First-principles data

tetragonal rutile tin dioxide; PET-OMat-S (machine-learned potential); cell volume per atom: 13 Å^3/atom; vs observed: volume = 11.92 Å³/atom (diffraction)
Ag2CuSbSe4 (space group I-4); PBEsol; cell volume per atom: 25 Å^3/atom
Y2SSe2 (space group Immm), +3% biaxial strain in the (100) plane; WC; cell volume per atom: 28 Å^3/atom
Ta2RhAl3 (space group P63/mmc); PBEsol; cell volume per atom: 15 Å^3/atom
CuSb (space group Fm-3m); LDA; cell volume per atom: 19 Å^3/atom
RhIn (space group R-3m); MS1; cell volume per atom: 16 Å^3/atom; vs observed: RhIn (Pm-3m): volume = 16.32 Å³/atom (diffraction)
beta-manganese monoboride, +1% biaxial strain in the (100) plane; PET-OMat-S (machine-learned potential); cell volume per atom: 8 Å^3/atom; vs observed: unstrained MnB (Pnma): volume = 8.59 Å³/atom (300 K, diffraction)
MgYAu2Cd2 (space group P-3m1); r2SCAN; cell volume per atom: 21 Å^3/atom
TiTa4 (space group R-3m), -3.6% biaxial strain in the (0001) plane; PBEsol; cell volume per atom: 17 Å^3/atom
KNaMg2P2 (space group P4mm); BEEF-vdW; cell volume per atom: 24 Å^3/atom
scheelite scandium vanadate; r²SCANh; cell volume per atom: 10 Å^3/atom; vs observed: ScVO4 (I41/amd): volume = 11.79 Å³/atom (296 K, diffraction)
ordered Sr0.5Ca0.5O (space group R-3m); r2SCAN; cell volume per atom: 15 Å^3/atom